Calculated properties

At the DFT-HSE06 level, LaCa<sub>2</sub>KF<sub>8</sub> (I4/mmm, #139) shows a calculated energy gap of 9.0 eV.
At the DFT-HSE06 level, PtTm<sub>2</sub>N<sub>2</sub> (I4/mmm, #139) (remark: 4f levels left out) shows a calculated energy gap of 0.0 eV.
At the DFT-HSE06 level, ZnP4 (P41212) shows a calculated energy gap of 1.5 eV.
At the DFT-HSE06 level, CsAs<sub>3</sub>O<sub>8</sub> (P-3, #147) shows a calculated energy gap of 4.7 eV.
According to DFT-HSE06, GdGaCl (R-3m) has a calculated energy gap of 0.0 eV.
According to r²SCAN+rVV10, NbRhP (Pnma) has a calculated energy gap of 0.0 eV. Experimentally, it has a band gap of 0 eV (C37 (Co2Si type), a metal, no gap).
According to DFT-r2SCAN, In<sub>2</sub>CuCa (Cmcm, #63) has a calculated energy gap of 0.0 eV.
At the DD-RSH-CAM with spin-orbit coupling level, defect chalcopyrite Al<sub>2</sub>HgTe<sub>4</sub> shows a calculated energy gap of 1.9 eV.
At the QSGW level, silicon monosulfide (Cmc2<sub>1</sub>, #36) shows a calculated energy gap of 1.7 eV.
According to DFT-HSE06, α-silver gallium oxide (R-3m, #166) has a calculated energy gap of 2.0 eV. As measured, it has a band gap of 2.5 eV (3-layer polytype, powder, diffuse reflectance).
At the evGW0 level, MgAs<sub>2</sub>O<sub>6</sub> (P-31m, #162) shows a calculated energy gap of 6.5 eV.
According to DD-r²SCANH with spin-orbit coupling, AlGaTe<sub>2</sub> (P-6m2, #187) has a calculated energy gap of 1.3 eV.
At the DFT-HSE06 level, La5Si3O13 (P63/m) shows a calculated energy gap of 0.5 eV.
According to DD-RSH-CAM with spin-orbit coupling, YInSe2 (R-3m) has a calculated energy gap of 1.2 eV.
At the DFT-HSE06 level, LuCs<sub>3</sub>I<sub>6</sub> (C2, #5) shows a calculated energy gap of 4.8 eV.
At the DFT-HSE06 level, SnGe<sub>3</sub>O<sub>8</sub> (P3<sub>2</sub>21, #154) shows a calculated energy gap of 4.7 eV.
According to DFT-HSE06, neodymium disulfide (P2<sub>1</sub>/c, #14) (remark: 4f levels left out) has a calculated energy gap of 1.0 eV.
At the DD-RSH-CAM with spin-orbit coupling level, Ge(SO4)2 (C2/c) shows a calculated energy gap of 9.2 eV.
At the DFT-HSE06 level, SrYF5 (C2/c) shows a calculated energy gap of 9.5 eV.
According to DFT-HSE06, SbAs<sub>3</sub>Se<sub>6</sub> (P-1, #2) has a calculated energy gap of 1.8 eV.
According to HSE06+D3, aluminum selenide (R-3m, #166) has a calculated energy gap of 0.8 eV. When Al2Se3 (wurtzite, P63mc) is measured, the band gap is 3.1 eV (298 K).
According to DFT-PBEsol, zinc blende manganese mononitride has a calculated energy gap of 0.0 eV.
According to DFT-PBEsol, Ti2ZnGe3 (Amm2) has a calculated energy gap of 0.0 eV.
At the DFT-HSE06 level, Cd<sub>2</sub>HgS<sub>3</sub> (Cmc2<sub>1</sub>, #36) shows a calculated energy gap of 1.6 eV.